Calculated properties

Calculations on AgSb3Sn2 (space group Cm) with MACE-MPA-0 (machine-learned potential) yield a K0 of 36 GPa.

Calculations on magnesium tetraboride (MgB4) (space group Pnma) ((100)-plane biaxial strain: +2.4%, cell clamped out of plane) with r2SCAN yield a harmonic average of the effective mass of holes over crystal directions of 0.287 m_e, a strain energy of 13.38 meV/atom and a mean in-plane normal stress in the tension-positive convention of 9.784 GPa.

With r2SCAN, we obtain for Au4In7Rh2Sn (space group Pm) an electronic density of states near the Fermi level (within about 0.4 eV) of 0.371 states/eV per atom.

Calculations on O8SSeTe2 (space group Cm) (ε_[010] = +1%, uniaxial) with PBEsol (remark: doubtful) yield a harmonic average of the effective mass of holes over crystal directions of 2.812 m_e.

Calculations on Be2S5Zn3 (space group R3m) (ε_[0001] = -1.2%, uniaxial) with HSE06 yield a calculated band gap of 3.91 eV.

Calculations on Co3IrTa2 (space group R-3m) with PBEsol+SOC yield an electronic density of states near the Fermi level (within about 0.2 eV) of 1.341 states/eV per atom, a largest single-site spin moment (m_max) of 0.687 μB and a magnitude of the largest atomic orbital magnetic moment of 0.049 μB.

Calculations on Br4Cs2F2Sn (space group C2/m) with HSE06 yield an E_f of -1.88 eV/atom.

With SG4, we obtain for Hg4MgSe7Zn2 (space group Imm2) an atomic volume of 26.5 A^3/atom.

With LDA, we obtain for Mg2O12Pd2SeTe (space group C2) (remark: doubtful: it includes the strain energy of another functional's geometry) an E_f of -1.50 eV/atom.

With LDA, we obtain for NbSn3S3Se5 (space group P3m1) (at 1 GPa) an electronic density of states near the Fermi level (within about 0.4 eV) of 0.462 states/eV per atom.

Calculations on FeHf4Ir3 (space group I4/mmm) with SevenNet-0 (machine-learned potential) (remark: without LO-TO splitting) yield a highest phonon wavenumber at q = 0 (without LO–TO splitting) of 126 1/cm.

Calculations on B2CaS4 (space group Cccm) with r2SCAN yield a ΘD (elastic) of 470.4 K.

With LDA, we obtain for PdS (space group P63/mmc) a C13 of 137.1 GPa, a C33 of 243.6 GPa, a C44 of 9.86 GPa and a Hill-averaged Poisson ratio of 0.472.

With LDA, we obtain for Mg4S5Zn (space group R3m) (ε_[11-20] = +0.75%, uniaxial) an average electron effective mass of 0.23 m_e.

With PET-MAD-S 1.6 (machine-learned potential), we obtain for H6SnZn (space group R-3) (remark: doubtful) a K0 of 55 GPa.

With N12, we obtain for BeCu3Te4 (space group P-43m) (remark: without LO-TO splitting) a highest phonon wavenumber at q = 0 (without LO–TO splitting) of 499 1/cm.

With HSE06, we obtain for AlNi6Ti5 (space group Immm) (at the lattice parameters of Ti5Ru6Al) an electronic density of states near the Fermi level (within about 0.4 eV) of 0.522 states/eV per atom.

Calculations on C4H10Cl2N6O4Zn (space group P21/c) (at 2 GPa) with MACE-MPA-0 (machine-learned potential) yield an atomic volume of 10.3 A^3/atom. When C4H10Cl2N6O4Zn (P21/c) at ambient pressure is measured, the volume is 10.23 Å³/atom (diffraction).

Calculations on CuNi5Zn2 (space group I4/mmm) (at the lattice parameters of CuNi5Al2) with r2SCAN+rVV10 yield a net magnetization of 0.23 μB/atom.

With PET-OMAD-S (machine-learned potential), we obtain for MgPb2Te4Zn (space group Pmm2) an atomic volume of 37.6 A^3/atom.

With SevenNet-l3i5 (machine-learned potential), we obtain for Ce2H2STe (space group P-3m1) a K0 of 71 GPa.

Calculations on B4V3 (space group Immm) (under +4.5% shear between [001] and [010]) with r2SCAN yield a calculated band gap of 0.00 eV.

Calculations on CuLa (space group P63/mmc) with SevenNet-l3i5 (machine-learned potential) (remark: doubtful: it relaxed to a cell whose proportions differ from the given one's by over 8%) yield a C44 of 10.90 GPa, a Hill-averaged Poisson ratio of 0.380, a longitudinal sound velocity vl (polycrystalline) of 3.077 km/s, a shear sound speed (polycrystalline) of 1.352 km/s and a ΘD (elastic) of 153.2 K.

With SCAN, we obtain for FeV3 (space group Pm-3n) a calculated band gap of 0.00 eV.